Simulation summary

1. GeO₂ (#155): DFT-HSE06 theoretical smallest direct gap 5.85 eV [measured: GeO2 (rutile, P42/mnm): band gap = 4.68 eV]
2. NaF₂ (#11): DFT-HSE06 theoretical smallest direct gap 4.07 eV
3. Ba₂CoGeO₆ (#5): r2SCAN+U theoretical smallest direct gap 1.84 eV
4. TlAgHgO₂ (#15), non-spin-polarized: r2SCAN+rVV10 theoretical smallest direct gap 1.62 eV
5. ordered InSb₀.₅As₀.₅ (#26): HSE06+D3 theoretical smallest direct gap 0.41 eV, density ρ 5.85 g/cm3, energy relative to the most stable decomposition products 24 meV per atom [measured: InSb0.5As0.5 (alloy, zinc blende, F-43m): band gap = 0.11 eV (film, 5 K, magneto-infrared transmission)]
6. RbBiF6 (Fm-3m): DFT-HSE06 theoretical smallest direct gap 5.92 eV, density ρ 3.04 g/cm3
7. wurtz-stannite Li₂CdGeO₄: DFT-r2SCAN theoretical smallest direct gap 3.25 eV
8. Li₂BeTiS₄ (#82): DFT-r2SCAN theoretical smallest direct gap 2.69 eV
9. (H₂SO₄)₂(N₃S₄)(HSO₄) (#1): r2SCAN+D4 theoretical smallest direct gap 3.13 eV
10. α-Bi₂O₃: DFT-HSE06 theoretical smallest direct gap 3.59 eV [measured: Bi2O3 (β, tetragonal, P-421c): band gap = 2.58 eV]
11. Li₄Al₃H₁₂(BH₄) (#82): DFT-r2SCAN theoretical smallest direct gap 5.92 eV
12. CaSm₂BeO₅ (#19): DFT-HSE06 (remark: 4f levels left out) theoretical smallest direct gap 5.67 eV
13. KBaCd3As3 (P4/nmm): DFT-r2SCAN theoretical smallest direct gap 0.64 eV
14. LaTh₂PS₄ (#33): DFT-HSE06 theoretical smallest direct gap 1.28 eV, theoretical band gap including spin-orbit coupling 1.20 eV
15. RbPbCl₃ (#62): DFT-HSE06 theoretical smallest direct gap 3.41 eV
16. cinnabar-type HgSe (#152): DFT-HSE06 theoretical smallest direct gap 1.62 eV [measured: HgSe (F-43m): band gap = 0.0 eV (zero-gap material)]
17. beta-SbO2 (C2/c): r2SCANh theoretical smallest direct gap 3.27 eV, density ρ 6.49 g/cm3, energy relative to the most stable decomposition products 146 meV per atom [measured: SbO2 (cervantite, Pna21): density = 6.64 g/cm³ (synthetic); SbO2 (Pna21): band gap = 3.26 eV (powder, UV-vis absorption at room temperature)]
18. ScCrF₅ (#2): r2SCANh theoretical smallest direct gap 3.97 eV, density ρ 3.09 g/cm3
19. Rb₃Ag(CN)₂ (#164): DFT-HSE06 theoretical smallest direct gap 3.10 eV
20. BaCuScTe2S (Cmcm): DFT-HSE06 theoretical smallest direct gap 1.53 eV
21. LiThFeH₅ (#115): DFT-HSE06 theoretical smallest direct gap 1.10 eV
22. Ba₂Si₅Se₁₂ (#1): DFT-HSE06 theoretical smallest direct gap 2.54 eV
23. Ce₂(CN₂)N₂ (#12), non-spin-polarized: r2SCAN+rVV10 theoretical smallest direct gap 1.20 eV
24. CsSrBi (#129): HSEsol theoretical smallest direct gap 1.41 eV, theoretical band gap including spin-orbit coupling 0.95 eV, density ρ 4.89 g/cm3, energy relative to the most stable decomposition products -56 meV per atom
25. Mn2V4O13 (C2): r2SCAN+U theoretical smallest direct gap 2.18 eV
26. Sr₃Sm₂Zr₄F₂₈ (#14): PBE0 (remark: 4f levels left out) theoretical smallest direct gap 9.03 eV
27. vacancy-ordered double perovskite K₂PdBr₆: DFT-HSE06 theoretical smallest direct gap 1.33 eV
28. SrNb₂O₆ (#165): DFT-r2SCAN theoretical smallest direct gap 4.39 eV [measured: SrNb2O6 (P21/c): band gap = 4.18 eV (powder, UV-vis diffuse reflectance absorption edge)]
29. CsTl₄Br₅ (#12): DFT-HSE06 theoretical smallest direct gap 3.15 eV
30. ZnIn₂SnN₄ (#6): DFT-HSE06 theoretical smallest direct gap 0.21 eV
31. BrCl (#12): DFT-HSE06 theoretical smallest direct gap 1.30 eV
32. NiCoF₆ (#148): DFT-r2SCAN theoretical smallest direct gap 0.49 eV